B2 nickel monoaluminide (space group Pm-3m)
functional: WC
remark: without LO-TO splitting
ω_max(Γ): 300 1/cm

Ti (space group P6/mmm), at 2 GPa
functional: PET-OMAD-S (machine-learned potential)
V/N: 16 Å³ per atom
experiment: Ti (P63/mmc) at ambient pressure: volume 17.64 Å³/atom (diffraction)

GeSi5 (space group P-3m1)
functional: MACE-MPA-0 (machine-learned potential)
V/N: 21 Å³ per atom

M'-YTaO4 (space group P2/c), +0.5% biaxial strain in the (100) plane
functional: TPSS
hole conductivity effective mass (directional harmonic mean): 1.880 m₀